HSE06 predicts that rhombohedral Al$_{2}$S$_{3}$ in R$\bar{3}$c has a volume per atom of 17.1 Å3/atom.
rev-vdW-DF2 predicts that SbSeI in Pnma has a volume per atom of 31.8 Å3/atom. Experimentally, SbSeI (Pnma) has a volume of 31.15 Å³/atom (diffraction).
r2SCAN+rVV10 predicts that monoclinic Hf$_{3}$C$_{2}$O in C2/m has a volume per atom of 12.2 Å3/atom.
r2SCAN+rVV10 predicts that monoclinic InAsTe$_{3}$ in Cm (nonmagnetic calculation) has a volume per atom of 30.6 Å3/atom.
r2SCAN gives tetragonal Mg$_{5}$Ag$_{3}$ in I4/mcm a volume per atom of 19.2 Å3/atom.
r2SCAN gives monoclinic MgTeO$_{4}$ in P2$_{1}$/c a volume per atom of 11.2 Å3/atom.
r2SCAN+rVV10 predicts that rhombohedral Ba$_{2}$AsCl in R$\bar{3}$m has a volume per atom of 35.9 Å3/atom.
r2SCAN predicts that orthorhombic Gd$_{3}$GaO$_{6}$ in Cmc2$_{1}$ has a volume per atom of 13.9 Å3/atom. When Gd3GaO6 (Cmc21) is measured, the volume is 13.90 Å³/atom (293 K, diffraction).
r2SCAN predicts that tetragonal RhTaO$_{4}$ in I4$_{1}$md has a volume per atom of 11.2 Å3/atom.
r2SCAN predicts that cubic Dy$_{4}$PdGa$_{12}$ in Im$\bar{3}$m has a volume per atom of 18.4 Å3/atom.
r2SCAN predicts that orthorhombic Tm$_{4}$Pd$_{3}$Ge in Pmm2 has a volume per atom of 21.4 Å3/atom.
r2SCAN gives Gd2Co5B4 in Fmmm a volume per atom of 11.3 Å3/atom.
HSE06 gives orthorhombic CuRuO$_{4}$ in Cmmm a volume per atom of 10.3 Å3/atom.
r2SCAN+rVV10 predicts that orthorhombic K$_{2}$ZnTe$_{2}$ in Ibam has a volume per atom of 34.7 Å3/atom.
r2SCAN+U gives MnTiO3 in R3c a volume per atom of 10.8 Å3/atom. Experiment gives MnTiO3 (R-3) a volume of 10.89 Å³/atom (diffraction).
HSE06 predicts that trigonal CaBi$_{2}$O$_{6}$ in P$\bar{3}$1m has a volume per atom of 14.7 Å3/atom.